Computed values

When Rh3Sn [I4/mmm] (-3% biaxial strain in the (100) plane) is calculated with HISS, the min. optical phonon freq. at Γ (imag. as negative) is -80.82 cm^-1. We ran DFT (PBEsol) on ordered K<sub>1.5</sub>Rb<sub>0.5</sub>GeAs<sub>2</sub> [Cm] (ε_[100] = -1%, uniaxial) and found that its energy relative to the unstrained structure is 0.294 meV/atom and its axial stress under uniaxial loading (tensile positive) is -0.304 GPa. When ordered Hf<sub>0.25</sub>Zr<sub>0.5</sub>Ti<sub>0.25</sub>O<sub>2</sub> [Pm] (ε<sub>biax</sub> = +3% in the (001) plane) is calculated with DFT (r2SCAN), the min. optical phonon freq. at Γ (imag. as negative) is -161.2 cm^-1, the ⟨ε<sub>∞</sub>⟩ is 3.186 and the orientationally averaged refractive index in the long-wavelength limit is 1.785. When Ti<sub>2</sub>Cu [Fmmm] is calculated with LDA (VWN), the density of states within about 0.4 eV of the Fermi energy is 0.833 states/eV per atom. We ran DFT (r2SCAN) on Sr<sub>2</sub>Mg<sub>3</sub>O<sub>5</sub> [Immm] and found that its a-axis length is 3.381 Å, its lattice parameter b is 4.110 Å, its c is 18.57 Å, its ρ is 4.223 g cm⁻³, its mean NN distance is 2.138 Å and its average bond length from Sr to its 8 closest atoms is 2.669 Å. We ran SevenNet-l3i5+D3(BJ) (machine-learned potential) on YNbO<sub>4</sub> [Cmmm] and found that its ΔH<sub>f</sub> is -2.97 eV/atom. We ran GFN1-xTB (tight binding) on InGa2N3 [I-4m2] (-1.5% uniaxial strain along [001]) and found that its energy relative to the unstrained structure is 0.786 meV/atom and its axial stress under uniaxial loading (tensile positive) is -1.199 GPa. When K3BiTe4 [I-43m] is calculated with DFT (PBEsol), the calculated band gap is 0.00 eV. We ran DFT (PBEsol) on pyrite-type PbO<sub>2</sub> and found that its cell volume per atom is 12.9 Å3/atom. Measurements on PbO2 (P42/mnm) find a volume of 13.88 Å³/atom (diffraction). When MgSc<sub>2</sub>In [Fm-3m] is calculated with DFT (LDA), the density of states within about 0.2 eV of the Fermi energy is 0.889 states/eV per atom and the average electron speed at the Fermi level is 2.284 10⁵ m/s. We ran DFT (r2SCAN) on Ge<sub>3</sub>Si<sub>11</sub> [I-4m2] and found that its m<sub>h</sub>* (harmonic average over directions) is 0.203 m₀. We ran DFT (PBEsol) on NaY<sub>2</sub>AgSe<sub>4</sub> [P2/m] (external pressure of 3 GPa) (remark: without LO-TO splitting) and found that its highest optical phonon frequency at Γ is 227 cm^-1.